Computed values

Crystal  Symmetry  Case  experiment  Method  Remark  Result
InGa2PSb2  Cm  -  -  DFT-HSE06  -  lattice parameter a 14.16 Å; cell parameter along the b axis 4.257 Å; c-axis lattice parameter 6.044 Å; crystallographic density D_x 5.311 g cm⁻³; mean NN distance 2.509 Å; angle between the a and c axes of the conventional cell 114.9 deg
Ti5S4  I4/m  -  -  DFT-r2SCAN  -  DOS near E_F (about ±0.2 eV) 0.778 states/eV per atom
SrLaAg2Ge2  P-3m1  V_Sr^{×} center, 24-atom supercell, elemental reference states  -  BLYP  doubtful: it includes the strain energy of another functional's geometry  defect formation energy 3.19 eV
Y5AgIn4  P4/mmm  Ge_In center (14-fold site), 1 out of 16  -  DFT-PBEsol  -  DOS near E_F (about ±0.4 eV) 0.699 states/eV per atom
AlAsSiS  P3m1  -  -  HSEsol  -  electron effective mass 0.54 m₀
Mg2ScZrAu2Ag2  P-4m2  Ta_Zr center, 1 out of 4  -  DFT-r2SCAN  -  lattice parameter a 4.723 Å; c-axis lattice parameter 6.632 Å; mean dopant-site bond length (CN = 8) 2.804 Å; atomic volume change ΔΩ/Ω_0 -0.869 %
SrCaPI  R3m  -  -  PET-OMAD-S+D3(BJ) (machine-learned potential)  -  elastic tensor component C44 25.52 GPa; isotropic Poisson ratio (VRH) 0.236
CrMn2Al  P4/mmm  V_Mn^{×} center, supercell of 32 atoms  -  DFT-PBEsol  doubtful  mean radial shift ⟨Δr⟩ of the defect's first neighbours (negative if inward) -0.021 Å; largest displacement magnitude among host-lattice atoms 0.080 Å
MnFe3Si4  R3  Ge substituting for Si (next to 6 Fe, 1 Mn and 6 Si), 1 in 16  -  AM05  doubtful: it includes the strain energy of another functional's geometry  substitution energy E_sub 1.20 eV
LiAgScAlSe4  I-4  -  -  DFT-r2SCAN  -  volume per atom 25.4 Å3/atom
TiIrO4  I4_1md  -  -  DFT-PBEsol  -  bulk modulus 260 GPa
Rb2FeI4  P2_1  Br_I center (site 1 of 4), 1 out of 16  -  DFT-PBEsol  -  net spin magnetisation per cell 16 μ_B; highest spin moment of any atom 3.295 μ_B
LiC2HO2  P-1  -  a = 3.339, b = 4.93, c = 7.474 Å (120 K, X-ray diffraction, on the paper's own axes)  DFT-HSE06  -  lattice parameter a 3.383 Å; cell parameter along the b axis 4.979 Å; c-axis lattice parameter 7.484 Å; crystallographic density D_x 1.765 g cm⁻³; mean NN distance 1.312 Å; minimum interatomic distance 1.083 Å
Ge3Te4  -  thin film exposing the (001) face, with a thickness of about 12 Å  -  DFT (LDA)  -  WF 5.01 eV
delta′-niobium nitride  -  Ga_Nb center, 1 out of 24  -  r²SCAN+rVV10  -  substitution energy E_sub 4.08 eV
Ti4C2O(001) surface  C2/m  4.6 Å thick film  -  BEEF-vdW  -  DOS near E_F (about ±0.2 eV) 0.711 states/eV per atom
Hf2PdAl3  P6_3/mmc  Si_Al center, 1 out of 18  -  DFT-r2SCAN  -  substitution energy E_sub -0.09 eV
Ir4CuAl5  P4/mmm  Fe_Cu center, 1 out of 4  -  PET-OMat-S (machine-learned potential)  -  substitution energy E_sub -0.49 eV
Ti4Fe3Pd  P4/mmm  -  -  DFT-r2SCAN  doubtful  DOS near E_F (about ±0.4 eV) 0.727 states/eV per atom; spin polarisation of the electronic states near the Fermi level -6.97 %; highest spin moment of any atom 1.998 μ_B
Cr3Fe2Ir4  Immm  -  -  MACE-MPA-0 (machine-learned potential)  not the ground state  ΔH_f -0.09 eV atom⁻¹
RuPt2Al4(10-11) surface  R-3m  10.8 Å thick film  -  PET-MAD-S 1.6 (machine-learned potential)  -  surface formation energy 1.93 J m⁻²
Mg14InBi  P-6m2  Li_Mg center (next to 1 Bi, 1 In and 10 Mg), 1 out of 42  -  DFT-r2SCAN  -  substitution energy E_sub -0.37 eV
Y3Pt2Ni(100) surface  P2_1/m  10.9 Å thick film  -  r²SCAN+rVV10  -  WF 3.09 eV
ZrMoO5  C2/c  -  -  SCAN0  -  computed max. energy gap near E_F 4.549 eV; computed HOMO-LUMO gap 4.549 eV